compound, space group, method, average volume per atom [Å3/atom], experiment
MgSO4, I41/amd, DFT (r2SCAN), 10.2, "MgSO4 (Pnma): volume = 11.35 Å³/atom (293 K, diffraction)"
tungsten manganese carbide (W5MnC6), "P-62m, #189", DFT (r2SCAN), 10.1, -
Pd3BeAl2 intermetallic, "Cmmm, #65", DFT-PBEsol, 13.1, -
KIn5Sb5, R-3m, r2SCAN+rVV10, 36.9, -